{"formula": "In2Te3", "sg": "R-3m", "xc": "PBE+D3", "theoretical band gap [eV]": 0.00, "experiment": "In2Te3 (F-43m): band gap 1.0 eV (298 K)"}
{"formula": "BaSrSn", "sg": "Imm2, #44", "xc": "DFT (LDA)", "theoretical band gap [eV]": 0.00}
{"formula": "TiRh", "sg": "P4/mmm", "case": "+3.6% biaxial strain in the (001) plane, other dimensions held", "xc": "rSCAN", "theoretical band gap [eV]": 0.00, "experiment": "unstrained TiRh (phase not stated): band gap 0 eV (a metal, no gap)"}
{"formula": "PdNi3Si8", "sg": "P4/mmm", "xc": "DFT-PBEsol", "theoretical band gap [eV]": 0.00}
{"formula": "zinc blende CdSe", "sg": "F-43m, #216", "case": "lattice fixed to that of CdS", "xc": "DFT-r2SCAN", "theoretical band gap [eV]": 1.29, "experiment": "unstrained CdSe (sphalerite, F-43m): band gap 1.7 eV (300 K, direct)"}
{"formula": "C", "sg": "Fd-3m", "xc": "PBE0", "theoretical band gap [eV]": 6.04, "experiment": "band gap 5.48 eV (diamond, 0 K)"}
{"formula": "rhombohedral KNbO3", "sg": "R3m, #160", "xc": "DFT (LDA)", "theoretical band gap [eV]": 1.96}
{"formula": "2H-WS2", "sg": "P63/mmc, #194", "xc": "GW (G0W0@PBEsol)", "theoretical band gap [eV]": 1.39, "experiment": "band gap 1.35 eV (2H, single crystal, 300 K, indirect, optical absorption)"}
{"formula": "BiMnS3", "sg": "C2/m, #12", "case": "+2.25% (010) biaxial strain", "xc": "r2SCANh", "theoretical band gap [eV]": 0.91}
{"formula": "MgBi2O5", "sg": "Cmcm, #63", "case": "at a pressure of 6 GPa", "xc": "DFT-PBE", "theoretical band gap [eV]": 0.00}
{"formula": "Pb2InSbO6", "sg": "P4/mmm, #123", "xc": "PBEsol+U", "theoretical band gap [eV]": 0.65}
{"formula": "SnPbGeSiO8", "sg": "P2, #3", "xc": "HSEsol", "theoretical band gap [eV]": 2.54}
{"formula": "wurtzite CdO", "xc": "TPSS", "theoretical band gap [eV]": 0.00, "experiment": "CdO (Fm-3m): band gap 0.8 eV"}
{"formula": "GeSi3O8", "sg": "P321", "case": "-1% biaxial strain in the (0001) plane", "xc": "GLLB-SC", "theoretical band gap [eV]": 7.92}
{"formula": "marcasite-type FeSe2", "sg": "Pnnm", "case": "+1.5% uniaxial strain along [001]", "xc": "mBJ", "remark": "doubtful", "theoretical band gap [eV]": 1.18, "experiment": "unstrained FeSe2 (Pnnm): band gap 0.9 eV"}
{"formula": "Na2HPO4", "sg": "P21, #4", "case": "+1% [010] uniaxial strain", "xc": "HSE06@PBE", "theoretical band gap [eV]": 6.80}
{"formula": "trigonal Te", "sg": "P3121, #152", "xc": "r2SCAN+rVV10", "theoretical band gap [eV]": 0.28, "experiment": "band gap 0.33 eV"}
{"formula": "FeSe", "sg": "Cmme, #67", "case": "-1.5% [010] uniaxial strain", "xc": "rev-vdW-DF2", "theoretical band gap [eV]": 0.00}
{"formula": "AlB2-type ZrB2", "case": "under uniaxial strain of +3.6% in the [11-20] direction, other dimensions fixed", "xc": "DFT (LDA)", "theoretical band gap [eV]": 0.00}
{"formula": "WMo3S3Te5", "sg": "Pm", "case": "at 4 GPa", "xc": "GW (G0W0@PBE)", "theoretical band gap [eV]": 0.75}
{"formula": "CuZn2GaS4", "sg": "I-42m", "case": "+2% uniaxial strain along [001]", "xc": "DFT-PBEsol", "theoretical band gap [eV]": 1.28}
{"formula": "RbAgIn2Br8", "sg": "P-1, #2", "case": "at a pressure of 4 GPa", "xc": "HSE06@PBE", "theoretical band gap [eV]": 2.12}
{"formula": "Cs2AuAlCl6", "sg": "Pmn21, #31", "case": "at a pressure of 4 GPa", "xc": "HSE06@PBE", "theoretical band gap [eV]": 3.32}
{"formula": "ordered MoSe0.25Te1.75", "sg": "P3m1, #156", "xc": "HSE06@PBE", "theoretical band gap [eV]": 0.89}